Formula; Space group; System; Theory; Remark; Result; measured
rhombohedral CdGa₄Sb₄Se; R3m; -1.6% (0001) biaxial strain; WC; -; calculated bandgap energy 0.00 eV; -
cubic BTO; -; -1.6% (001) biaxial strain; DFT (PBEsol); -; cell volume per atom 12.3 Å³ per atom; unstrained BaTiO3 (Pm-3m): volume = 13.61 Å³/atom (diffraction)
cubic K₆Bi₂SC₄O₁₆; Fd3̄; -; DFT (PBEsol); -; frequency of the lowest Γ-point optical mode (negative values denote imaginary frequencies) -190.2 cm⁻¹; -
RhCo2Ni2Al5; P4/mmm; -; hybrid DFT (HSE06); -; "mean density of states in a window of roughly ±0.2 eV centred on E_F 0.211 states/eV per atom; shear modulus (VRH average) 121.0 GPa; Young's modulus (Voigt–Reuss–Hill average) 299.9 GPa; second-order elastic constant C11 330.7 GPa; second-order elastic constant C12 118.5 GPa; second-order elastic constant C13 130.1 GPa"; -
monoclinic C₇H₃F₂P; P2₁/m; -; r2SCAN+D4; doubtful; hole effective mass (harmonic mean over directions) 4.701 mₑ; -
hexagonal FeCoAs; P6̄2m; -; SevenNet-0 (machine-learned potential); -; frequency of the lowest Γ-point optical mode (negative values denote imaginary frequencies) 14.36 cm⁻¹; -
Co3Cu2In; C2/m; -; TM; doubtful: it includes the strain energy of another functional's geometry; ΔH_f 0.15 eV atom⁻¹; -
tetragonal PuFe₂Si₂; I4/mmm; -; DFT (PBEsol); not the ground state; cell volume per atom 14.4 Å³ per atom; -
orthorhombic TaTiCo₂; Pmmm; P4/mmm-type ordering; SevenNet-0 (machine-learned potential); -; cell volume per atom 13.9 Å³ per atom; -
monoclinic ordered K₁.₇₅Li₁.₂₅SbO₄; P2; -; hybrid DFT (HSE06); doubtful; hole effective mass (harmonic mean over directions) 4.154 mₑ; -
orthorhombic IrRhNiAg; Cmm2; -; hybrid DFT (HSE06); -; calculated bandgap energy 0.00 eV; -
triclinic C₃H₅N₉; P1̄; +2% (001) biaxial strain; HSE06+D3; -; "length of lattice vector a 4.986 Å; cell parameter along the b axis 5.998 Å; lattice parameter c 11.89 Å; crystal density 1.623 g/cm^3; ⟨d_NN⟩ 1.185 Å; distance from nitrogen to the closest atom in its first coordination shell 1.016 Å"; -
cubic Ni₄CuSe₈; F4̄3m; -; DFT (r2SCAN); -; mean density of states in a window of roughly ±0.4 eV centred on E_F 0.559 states/eV per atom; -
trigonal HfTaSe₄; P3̄m1; in the unit cell of TaPtSe₄; r2SCAN+D3(BJ); -; mean density of states in a window of roughly ±0.2 eV centred on E_F 0.395 states/eV per atom; -
trigonal ScBi₃Sb₂Te₉; P3m1; -; HSE06+D3; -; cell volume per atom 33.0 Å³ per atom; -
tetragonal LuMn₂Si₂; I4/mmm; -; SCAN+rVV10; -; magnetization M 0.89 μ_B/atom; -
tetragonal Ag₂MnSiSe₄; I4̄; -; DFT (r2SCAN); -; cell volume per atom 24.8 Å³ per atom; -
orthorhombic thallium(I) fluoride; Cmcm; -; hybrid DFT (HSE06); doubtful: it includes the strain energy of another functional's geometry; ΔH_f -1.73 eV atom⁻¹; TlF (Pbcm): formation enthalpy = -324.7 kJ/mol (298 K)
orthorhombic Ca₂BiTaO₆; Amm2; -; MACE-MPA-0 (machine-learned potential); -; ΔH_f -2.62 eV atom⁻¹; -
cubic K₂RuI₆; Fm3̄m; -; MS2; -; magnetization M 0.22 μ_B/atom; -
rhombohedral CdGa₂AsPO₇; R3; -; sX-LDA; -; calculated minimum direct energy gap 3.544 eV; -
cubic V₆GeGa; Pm3̄; at a pressure of 6 GPa; DFT (r2SCAN); -; "length of lattice vector a 4.704 Å; crystal density 7.149 g/cm^3; ⟨d_NN⟩ 2.411 Å; average distance from the Ga site to its 12 nearest neighbors 2.633 Å"; -
monoclinic La₄As₂SSe₂; C2/m; uniaxial strain ε = -2% along [010]; DFT (r2SCAN); -; "longest S bond length in the first coordination shell 2.819 Å; average lateral strain 0.425 %"; -
Al6Se5S; P3m1; -; HSE06+BSE; -; "binding energy E_b of the lowest-energy direct exciton 0.394 eV; first bright exciton energy E_X 2.767 eV; refractive index n at 589 nm with electron-hole interaction 2.834"; -
monoclinic Si₂H₂Cl₄; P2₁/c; -; r2SCAN+rVV10; -; "crystal density 1.837 g/cm^3; ⟨d_NN⟩ 1.763 Å; length of lattice vector a 6.993 Å; cell parameter along the b axis 6.471 Å; lattice parameter c 8.295 Å; cell angle beta (conventional cell) 105.6 deg"; -
monoclinic C₇H₈N₄O; P2₁; -; HSE06+D3(BJ); doubtful: it relaxed to a cell whose proportions differ from the given one's by over 8%; cell volume per atom 9.4 Å³ per atom; -
FeB; P-6m2; +1.5% uniaxial strain along [1-100], other dimensions held; mBEEF; -; calculated bandgap energy 0.00 eV; unstrained FeB (Pnma): band gap = 0 eV (a metal, no gap)
hexagonal ZrTaCSn; P6₃mc; -; DFT (PBEsol); -; cell volume per atom 16.3 Å³ per atom; -
monoclinic Pd₃Co₄Ru; Cm; -; DFT (PBEsol); -; average distance from the Pd site to its 12 nearest neighbors 2.623 Å; -
triclinic ordered Cu₂HgSi₀.₅Ge₀.₅S₂Se₂; P1; at a pressure of 8 GPa; hybrid DFT (HSE06); -; cell volume per atom 19.4 Å³ per atom; -
SnO; Cmce; at 6 GPa; rev-vdW-DF2; -; hole effective mass (harmonic mean over directions) 0.887 mₑ; -
monoclinic ordered Ga₀.₅Al₁.₅NAs; Cm; -1% (010) biaxial strain; DFT (r2SCAN); -; calculated bandgap energy 0.22 eV; -